DFT results

* SiGe9 (space group I-4m2): r2SCAN volume 23 Å³/atom
* Ca-Mg-Cu compound Ca3MgCu2 (space group P4/mmm), -1% biaxial strain in the (100) plane: PET-OMat-S (machine-learned potential) volume 25 Å³/atom
* titanium iridium nitride (Ti2IrN) (space group R-3m): HISS volume 12 Å³/atom
* titanium molybdenum silicide (Ti3MoSi2) (space group Fmm2): MS-B86bl volume 15 Å³/atom
* copper sulfide (CuS) (space group F-43m): MACE-MPA-0 (machine-learned potential) volume 18 Å³/atom; vs experiment: CuS (P63/mmc): volume 17.01 Å³/atom (diffraction)
* Cs2LaLuS4 (space group P-3m1): PBEsol volume 29 Å³/atom
* In2Sc3P2N3 (space group C2/m): PBEsol volume 15 Å³/atom
* titanium tungsten nitride (TiWN) (space group P31m): MACE-MPA-0 (machine-learned potential) volume 12 Å³/atom
* strontium tungsten oxide (SrW2O6) (space group C2/m): BLYP volume 15 Å³/atom
* ordered PbSe0.8Te0.2 (space group R3m): Hartree-Fock volume 41 Å³/atom
* LiAlS2 (space group I-42d): PBEsol volume 20 Å³/atom
* Mo-Ir-Al compound MoIr2Al (space group P4/mmm): SCAN+rVV10 volume 14 Å³/atom